Calculated properties

Task: estimate the DFT (PBEsol) result for Ga substituting for In (12-fold site) in CoIn4 (R-3m) (1 in 28).
Answer: density of states within about 0.4 eV of the Fermi level 0.476 states/eV per atom

Task: estimate the BEEF-vdW result for ordered Zr₀.₅Ti₁.₅Ge (I4mm).
Answer: density of states within about 0.2 eV of the Fermi level 1.002 states/eV per atom

Q: What does AM05 give for neutral Pb on the S site in MgPb₂SSe₂ (P3m1) (24-atom cell, from the pure elements) (remark: doubtful: it includes the strain energy of another functional's geometry)?
A: The defect formation energy is 3.30 eV.

Q: What does PBEsol+DMFT give for Sb incorporated on the Si sublattice (site 3 of 3) in Co₂Ni₃Si₁₀ (I4/mmm) (10% Sb)?
A: The largest lasting moment of a d shell in the paramagnet is 0.052 μB and the largest instantaneous moment of a d shell is 1.286 μB.

Q: What does PBEsol+DMFT give for I substituting for Cl (3-fold site) in Na2Mn3Cl8 (R-3m) (1 in 16)?
A: The largest lasting moment of a d shell in the paramagnet is 4.877 μB and the largest instantaneous moment of a d shell is 4.889 μB.

Q: What does v2-sregTM give for Zn₂GePbAs₄ (Fmm2)?
A: The density of states within about 0.4 eV of the Fermi level is 0.109 states/eV per atom.

Q: What does HSE06 hybrid DFT give for chalcopyrite CdGeAs₂?
A: The mean electron mass is 0.03 electron masses.
As measured, CdGeAs2 (I-42d) has an electron mass of 0.02 m_e.

Task: estimate the HSE06+D3 result for a free-standing 2D crystal of Sc₂BiSbTe₆ (Cm) (2 layers).
Answer: calculated band gap 1.16 eV